Mn3Fe2Si3 [P63/mcm], Bi substituting for Si, 8.33% Bi by rMS-RPBEl → DOS near E_F (about ±0.4 eV) 0.549 states/eV per atom, spin polarization near the Fermi level -38.19 %, total spin magnetic moment of the cell 50.04 Bohr magnetons, highest spin moment of any atom 3.361 Bohr magnetons
HfTiSe2Te2 [P3m1], Sb substituting for Te (site 1 of 4), 1 in 12 by HSE06+D3(BJ) → substitution energy E_sub 1.39 eV
IrGe₄ [C2/c, No. 15], neutral native Ir interstitial (Irᵢ), Ir-rich environment, 30 atoms per supercell by optB86b-vdW (remark: doubtful: it includes the strain energy of another functional's geometry) → energy of formation 1.20 eV
(100)-oriented Fe₄HfGe₆ surface [I4̄2m, No. 121], film thickness 9.1 Å by r²SCAN+rVV10 (remark: doubtful: the run may have ended in a false, metastable or unconverged electronic or spin state) → workfunction 4.49 eV
(100)-oriented Ni₄Pd₄Rh surface [I4/mmm, No. 139], film thickness 7.9 Å by PBEsol+DMFT → calculated VBM–CBM gap 0.00 eV
(112̄0)-oriented Al₃NiCo₃ surface [R3m, No. 160], film thickness 4.0 Å by DFT-r2SCAN (remark: doubtful) → surface formation energy 1.70 J/m^2
(112̄0)-oriented MoNbHf₂C₄ surface [R3m, No. 160], film thickness 4.8 Å by DFT-PBEsol → surface formation energy 3.50 J/m^2
alpha-Sr₃P₂O₈ [R3̄m, No. 166] by PET-OMAD-S (machine-learned potential) → atomic volume 12.6 Å³/atom; vs experiment: volume = 12.69 Å³/atom (diffraction)